[DFT (LDA)] C, sheet, -2.4% biaxial strain in its plane (remark: without LO-TO splitting): highest phonon wavenumber at q = 0 (without LO–TO splitting) = 1774 cm⁻¹
[DFT-PBE] Fe₂Co₄GePb (P4/mmm, no. 123): net magnetic moment μ = 1.20 Bohr magnetons per atom
[PBE+U] NiGaF5 (Cmcm): cell volume per atom = 12.7 Å³/atom
[HSE06@PBE] Cd₃Mg₃S₄Se₂ (P3m1, no. 156): computed smallest direct gap = 2.062 eV
[PBE0] LuInGa₂O₆ (P-3m1, no. 164), on the lattice of ScInGa2O6: computed energy band gap = 4.59 eV
[DFT-PBEsol] CdSn₅O₆, 2D slab: computed energy band gap = 1.57 eV
[optB88-vdW] TiVO₄ (Cmmm, no. 65), +3% uniaxial strain along [001]: electronic DOS in a window of about ±0.2 eV centered on the Fermi energy = 0.625 states/eV per atom, spin polarisation of the electronic states near the Fermi level = 99.97 %, maximum atom-resolved spin moment = 0.962 μ_B
[AM05] PbZrO3 (P4mm): cell volume per atom = 14.5 Å³/atom; vs experiment: PbZrO3 (Pbam): volume = 14.27 Å³/atom (100 K, diffraction)
[DFT (r2SCAN)] AuAg₂Bi₂ (Cmce, no. 64), +2.4% biaxial strain in the (100) plane, other dimensions held: mean nearest-neighbor separation = 2.974 Å, shortest Ag nearest-neighbour distance = 2.916 Å, d_max from Ag to its first coordination shell = 3.057 Å
[PET-OMat-S (machine-learned potential)] WTeMo2O12 (P4), -1.5% biaxial strain in the (100) plane: cell volume per atom = 13.4 Å³/atom
[DFT-PBE] Hg₃Zn₂Se₂Te₃ (R3m, no. 160), +2.4% uniaxial strain along [11-20], other dimensions held: mean nearest-neighbor separation = 2.683 Å, shortest Se nearest-neighbour distance = 2.491 Å, d_max from Se to its first coordination shell = 2.757 Å
[DFT-PBE] CaInAs (P-62m, no. 189): mass per unit volume = 4.876 g/cc, mean nearest-neighbor separation = 3.050 Å, cell parameter a = 7.947 Å, unit-cell edge length c = 4.293 Å, average distance from the In site to its 12 nearest neighbors = 3.340 Å